Calculated properties

Compound; Space group; Case; Theory; Remark; Result; measured
Hf2Zr2TiN5; R-3m; -; PW91; -; density of electronic states g(E) within roughly 0.4 eV on either side of the Fermi level 0.345 states/eV per atom; -
GaGe2SbTe5; No. 156; F(i)[0] center, periodic cell with 36 atoms; rVV10; -; density of electronic states g(E) within roughly 0.4 eV on either side of the Fermi level 0.342 states/eV per atom; -
Mo7RuN8; No. 164; -; PBEsol; -; density of electronic states g(E) within roughly 0.4 eV on either side of the Fermi level 0.486 states/eV per atom; -
IrCo2NiAl4; Pmmm; Cu substituting for Co (site 1 of 2), 25% Cu; TPSS; -; "density of electronic states g(E) within roughly 0.4 eV on either side of the Fermi level 0.424 states/eV per atom; degree of spin polarisation around EF 3.01 %; total magnetization of the cell 0.839 μ_B; largest local magnetic moment (spin contribution) 0.369 μ_B"; -
TaW2MoS8; No. 156; -; PBE+D3(BJ); -; density of electronic states g(E) within roughly 0.4 eV on either side of the Fermi level 0.174 states/eV per atom; -
ordered Ga0.75Al0.25As0.25Sb0.75; No. 156; -; PBE; -; density of electronic states g(E) within roughly 0.4 eV on either side of the Fermi level 0.050 states/eV per atom; -
Co3Pd; No. 25; Cu(Co) center (site 3 of 3), Cu doping level: 16.7%; LDA; -; "density of electronic states g(E) within roughly 0.4 eV on either side of the Fermi level 1.048 states/eV per atom; degree of spin polarisation around EF -59.38 %; total magnetization of the cell 8.724 μ_B; largest local magnetic moment (spin contribution) 1.701 μ_B"; -
ordered Zr0.5Ti0.5PdSi2; No. 6; -; r²SCAN; -; density of electronic states g(E) within roughly 0.4 eV on either side of the Fermi level 0.401 states/eV per atom; -
BaSrAl7Ge; P4mm; neutral O interstitial, 30-atom cell; PBE; -; density of electronic states g(E) within roughly 0.4 eV on either side of the Fermi level 0.311 states/eV per atom; -
iron hemiboride (Fe2B); No. 140; H(i)[0] center, periodic cell with 24 atoms; r²SCAN; -; "density of electronic states g(E) within roughly 0.4 eV on either side of the Fermi level 0.455 states/eV per atom; degree of spin polarisation around EF -35.41 %; total magnetization of the cell 34.75 μ_B; largest local magnetic moment (spin contribution) 2.334 μ_B"; -
NbWSe4; P-6m2; Cl substituting for Se (next to 3 Nb), 1 in 16; GFN1-xTB (tight binding); -; density of electronic states g(E) within roughly 0.4 eV on either side of the Fermi level 0.437 states/eV per atom; -
Ta3Nb2VN6; No. 143; -; PBEsol; -; density of electronic states g(E) within roughly 0.4 eV on either side of the Fermi level 0.163 states/eV per atom; -
MoVS3Se; No. 156; Va(S)[0] center (site 3 of 3), periodic cell with 24 atoms; LDA; -; "density of electronic states g(E) within roughly 0.4 eV on either side of the Fermi level 0.464 states/eV per atom; degree of spin polarisation around EF -6.89 %; total magnetization of the cell 1.155 μ_B; largest local magnetic moment (spin contribution) 0.330 μ_B"; -
B2 MnHg; -; Hg(Mn)[0] center, periodic cell with 32 atoms; r²SCAN; -; "density of electronic states g(E) within roughly 0.4 eV on either side of the Fermi level 0.467 states/eV per atom; degree of spin polarisation around EF 3.47 %; total magnetization of the cell 4.312 μ_B; largest local magnetic moment (spin contribution) 4.219 μ_B"; -
Ga4NAs3; No. 8; Ge(As) center (site 2 of 3), Ge doping level: 8.33%; r²SCAN; -; density of electronic states g(E) within roughly 0.4 eV on either side of the Fermi level 0.123 states/eV per atom; -
SrAl4; No. 139; -; LDA; -; density of electronic states g(E) within roughly 0.4 eV on either side of the Fermi level 0.283 states/eV per atom; -
ordered Ga0.5Al0.5Sb; No. 12; -; r²SCAN; doubtful; density of electronic states g(E) within roughly 0.4 eV on either side of the Fermi level 0.364 states/eV per atom; -
h-ZrRuP; P-62m; As substituting for P (next to 3 Ru and 6 Zr), 16.7% As; PBEsol; -; density of electronic states g(E) within roughly 0.4 eV on either side of the Fermi level 0.537 states/eV per atom; -
Hf3Zr2N5; Immm; -; rSCAN; -; density of electronic states g(E) within roughly 0.4 eV on either side of the Fermi level 0.296 states/eV per atom; -
TaWMo2S8; Pmm2; neutral Mo vacancy (site 2 of 2), 24-atom cell; PBE+D3(BJ); -; density of electronic states g(E) within roughly 0.4 eV on either side of the Fermi level 0.589 states/eV per atom; -
hcp iridium; -; Ir(i)[0] center, periodic cell with 36 atoms; PBE; -; density of electronic states g(E) within roughly 0.4 eV on either side of the Fermi level 1.161 states/eV per atom; -
CdNi3O4; No. 221; Ni(Cd)[0] center, periodic cell with 32 atoms; PBEsol; -; "density of electronic states g(E) within roughly 0.4 eV on either side of the Fermi level 0.615 states/eV per atom; degree of spin polarisation around EF -47.10 %; total magnetization of the cell 21.36 μ_B; largest local magnetic moment (spin contribution) 1.475 μ_B"; -
Na2HgSn; No. 216; -; PBE+D3(BJ); -; density of electronic states g(E) within roughly 0.4 eV on either side of the Fermi level 0.188 states/eV per atom; -
ordered Ta0.5Nb0.5Al3; No. 65; Ta(Al)[0] center (site 2 of 3), periodic cell with 32 atoms; r²SCAN; -; density of electronic states g(E) within roughly 0.4 eV on either side of the Fermi level 0.235 states/eV per atom; -
C16 Zr2Ni; I4/mcm; Pt substituting for Ni, 25% Pt; PBE; -; density of electronic states g(E) within roughly 0.4 eV on either side of the Fermi level 1.195 states/eV per atom; -
YSc; No. 187; Va(Sc)[0] center, biaxially strained by -2.4% in the (0001) plane, cell of 36 atoms; PBEsol; -; density of electronic states g(E) within roughly 0.4 eV on either side of the Fermi level 1.685 states/eV per atom; -
TaNb2N3; No. 38; -; SCAN; -; density of electronic states g(E) within roughly 0.4 eV on either side of the Fermi level 0.112 states/eV per atom; -
ordered W0.5Mo0.5; No. 38; -; PBE; -; density of electronic states g(E) within roughly 0.4 eV on either side of the Fermi level 0.562 states/eV per atom; -
Ge3C; No. 156; Va(Ge)[0] center (next to 3 C), periodic cell with 36 atoms; TPSS; -; density of electronic states g(E) within roughly 0.4 eV on either side of the Fermi level 0.194 states/eV per atom; -
In2PSb; P3m1; Hg substituting for In (next to 1 P and 3 Sb), 1 in 18; r²SCAN+D3(BJ); -; density of electronic states g(E) within roughly 0.4 eV on either side of the Fermi level 0.100 states/eV per atom; -
TiSnS2Se2; P3m1; neutral Sn-on-Ti antisite, 24-atom cell; PBE+D3(BJ); -; density of electronic states g(E) within roughly 0.4 eV on either side of the Fermi level 0.163 states/eV per atom; -
Cu4O3; No. 141; -; r²SCAN; -; "density of electronic states g(E) within roughly 0.4 eV on either side of the Fermi level 0.199 states/eV per atom; degree of spin polarisation around EF -14.65 %; largest local magnetic moment (spin contribution) 0.583 μ_B"; ordered moment 0.46 μB (for Cu, on Cu²⁺, the only magnetic site, by neutron diffraction, on a natural single crystal)